{"formula": "ordered Sr0.5Ca0.5F2", "sg": "P4/mmm, no. 123", "case": "(101) facet, 12.9 Å film", "xc": "PBEsol", "electron affinity [eV]": 1.27}
{"formula": "Ru", "sg": "Fm-3m", "case": "neutral N interstitial, 27-atom cell, from the pure elements", "xc": "PBE", "formation energy [eV]": 0.57}
{"formula": "ordered Hf0.5Ti0.5Si", "sg": "Pmn21, no. 31", "xc": "PBEsol", "lattice constant a [Å]": 3.693, "lattice constant b [Å]": 6.652, "lattice constant c [Å]": 5.106, "density [g/cm³]": 7.480, "mean distance to the nearest neighbour [Å]": 2.517, "shortest distance between two atoms [Å]": 2.424}
{"formula": "NbWS4", "sg": "P-6m2, no. 187", "case": "substitutional Bi on the Nb site (Bi_Nb), 1 in 4", "xc": "LDA", "density of states within about 0.4 eV of the Fermi level [states/eV per atom]": 0.244}
{"formula": "ordered W0.5Mo0.5SeTe", "sg": "Cm, no. 8", "xc": "GLLB-SC", "mean electron effective mass [electron masses]": 0.52}
{"formula": "TiSiO4", "sg": "P321, no. 150", "case": "substitutional Ga on the Si site (Ga_Si), 1 in 6", "xc": "PBEsol", "lattice constant a [Å]": 5.398, "lattice constant c [Å]": 9.293, "mean distance from the doped site to its 4 nearest neighbours [Å]": 1.813, "change in volume per atom [%]": 4.184}
{"formula": "PdAuSn8", "case": "(010) film, about 12 Å thick (on the ordered crystal's own axes), with In for the outermost Sn", "xc": "PBE", "mean distance to the nearest neighbour [Å]": 2.837, "height between the outermost atoms [Å]": 8.907, "distance from a replaced site to the nearest atom of the rest of the film [Å]": 2.874}
{"formula": "W3TaS7Se", "sg": "P3m1, no. 156", "case": "substitutional P on the S site (P_S) (site 5 of 7), 4.76% P", "xc": "LDA", "density of states within about 0.4 eV of the Fermi level [states/eV per atom]": 0.205}
{"formula": "TaNb2CN2", "sg": "Immm", "xc": "PBE", "volume [Å³ per atom]": 11.0}
{"formula": "B2 RuAl", "sg": "Pm-3m, no. 221", "xc": "PBEsol", "lattice constant a [Å]": 2.976, "density [g/cm³]": 8.065, "mean distance to the nearest neighbour [Å]": 2.578, "mean distance from Ru to its 8 nearest neighbours [Å]": 2.578, "experiment": "a = 2.992 Å (quoted from Fleischer et al.), density = 7.87 g/cm³ (CsCl type (B2), theoretical density)"}
{"formula": "CaF2", "sg": "Fm-3m, no. 225", "case": "(111) facet, 12.7 Å film", "xc": "PBE", "ionization potential [eV]": 8.05, "experiment": "CaF2 (Fm-3m): ionisation energy = 11.96 eV (printed as work function, Fermi energy plus half the gap)"}
{"formula": "TaNi3", "sg": "Pmmn", "case": "(001) surface, 9.1 Å film", "xc": "EAM (force field)", "surface energy [J/m²]": 2.72}
{"formula": "ordered InTe0.25Se0.625S0.125", "sg": "Pm, no. 6", "xc": "MACE-MPA-0+D3(BJ) (machine-learned potential)", "remark": "without LO-TO splitting", "highest zone-center phonon frequency [cm⁻¹]": 268}
{"formula": "CuNbO3", "sg": "R-3c, no. 167", "case": "(11-20) facet, 5.1 Å film", "xc": "PBEsol", "calculated band gap [eV]": 1.67, "experiment": "bulk CuNbO3 (C2/m): band gap = 1.89 eV (powder, diffuse reflectance)"}
{"formula": "Pd4S", "sg": "P-421c, no. 114", "case": "(001) facet, 8.3 Å film", "xc": "r²SCAN", "remark": "doubtful: it includes the strain energy of another functional's geometry", "surface energy [J/m²]": 1.38}
{"formula": "MgAg2", "sg": "Cmcm, no. 63", "xc": "PBE", "density of states within about 0.2 eV of the Fermi level [states/eV per atom]": 0.311}
{"formula": "Ta2Nb2CN3", "sg": "P3m1, no. 156", "xc": "PBEsol", "density of states within about 0.4 eV of the Fermi level [states/eV per atom]": 0.328}
{"formula": "ScP", "sg": "P63/mmc, no. 194", "xc": "PBEsol", "density of states within about 0.2 eV of the Fermi level [states/eV per atom]": 0.155}
{"formula": "rock-salt TaC", "sg": "Fm-3m", "case": "(110) surface, 7.9 Å film", "xc": "PBEsol", "mean distance to the nearest neighbour [Å]": 2.145, "distance between the film's outermost nuclei [Å]": 6.310, "shortest distance between two atoms [Å]": 2.085}
{"formula": "ordered W0.5Mo0.5N", "sg": "Pmm2, no. 25", "case": "substitutional Nb on the W site (Nb_W), 1 in 8", "xc": "r²SCAN", "density of states within about 0.4 eV of the Fermi level [states/eV per atom]": 0.512}
{"formula": "wurtzite ZnSe", "sg": "P63mc, no. 186", "case": "(10-10) facet, 7.0 Å film", "xc": "HSE06@PBE", "ionization potential [eV]": 6.41, "experiment": "ZnSe (F-43m): ionisation energy = 6.82 eV (vacuum-cleaved surface)"}
{"formula": "ordered In0.5Al0.5Sb0.5As0.5", "sg": "P3m1, no. 156", "xc": "PBEsol", "remark": "doubtful: the k-mesh, or the interpolation on it, may be too coarse", "bulk modulus [GPa]": 53}
{"formula": "ordered InSe0.5S0.5", "sg": "R3m, no. 160", "xc": "PET-OMAD-S+D3(BJ) (machine-learned potential)", "elastic constant C44 [GPa]": 14.65, "Poisson's ratio (Hill average)": 0.275}
{"formula": "Ti2GaSi", "case": "(010)-cut slab, about 10 Å thick (on the ordered crystal's own axes)", "xc": "PBEsol", "remark": "doubtful: a missing or small moment may come from starting with too little spin, or none", "density of states within about 0.2 eV of the Fermi level [states/eV per atom]": 1.082}